[MACE-MPA-0 (machine-learned potential)] pyrite-type zinc dioxide: V/N = 10.3 Å³ per atom
[MS0] CoPt₂Ni in P4/mmm, tetragonal (remark: doubtful: the cell isn't fully relaxed): V/N = 13.1 Å³ per atom
[SevenNet-l3i5 (machine-learned potential)] PbMgBiH in P4/nmm, tetragonal: V/N = 24.3 Å³ per atom
[HSE12s] Ta₂MoN₃ in R32, rhombohedral: V/N = 10.3 Å³ per atom
[DFT (LDA)] RbCsAu4P2 in I-4m2: V/N = 30.5 Å³ per atom
[DFT-PBEsol] CrGe₄ in Im-3m, cubic: V/N = 17.7 Å³ per atom
[rVV10] Ge₂Se in Cmcm, orthorhombic, at p = 2 GPa: V/N = 24.7 Å³ per atom
[DFT (r2SCAN)] WAlO₄ in C2/m, monoclinic, ε_biax = -1% in the (001) plane: V/N = 9.8 Å³ per atom [measured: unstrained WAlO4 (C2/m): volume = 9.78 Å³/atom (diffraction)]
[optB88-vdW] AlSiS in R-3m, rhombohedral: V/N = 22.1 Å³ per atom
[vdW-DF2] TaAl in P6₃/mmc, hexagonal: V/N = 18.0 Å³ per atom
[DFT-PBEsol] CuGa₂AsS₂ in I-4m2, tetragonal, +1% axial strain in the [100] direction: V/N = 19.8 Å³ per atom
[hybrid DFT (HSE06)] CdScAsS in R3m, rhombohedral: V/N = 27.0 Å³ per atom
[N12] CaY2P in R-3m: V/N = 30.3 Å³ per atom
[DFT (r2SCAN)] IrNiCu in I4mm, at 2.5 GPa: V/N = 12.1 Å³ per atom
[HSEsol] CuAlSn2O6 in R3, at 4 GPa: V/N = 10.4 Å³ per atom
[PET-OMat-S (machine-learned potential)] Sc₂Mn₂RuSn in C2/m, monoclinic: V/N = 16.7 Å³ per atom
[DFT (LDA)] Zr2TeS in Pmc21: V/N = 21.3 Å³ per atom
[DFT (r2SCAN)] WRu2Ni in P4/mmm: V/N = 13.3 Å³ per atom
[PET-OMAD-S+D3(BJ) (machine-learned potential)] Mg₂Cd₃S₅ in R-3m, rhombohedral, ε_biax = +2% in the (10-10) plane: V/N = 18.6 Å³ per atom
[DFT (r2SCAN)] CsMg₂GaSe₄ in I-42m, tetragonal: V/N = 28.7 Å³ per atom
[DFT-PBEsol] Li₂AlF₆ in P-3m1, trigonal: V/N = 17.6 Å³ per atom
[DFT (r2SCAN)] NbRu₂In in I4/mmm, tetragonal: V/N = 15.9 Å³ per atom
[DFT-PBEsol] Lu₂OSeF₂ in R-3m, rhombohedral, ε_biax = +1% in the (11-20) plane: V/N = 14.7 Å³ per atom
[DFT (r2SCAN)] MoW₃N₂ in Pmm2, orthorhombic: V/N = 12.0 Å³ per atom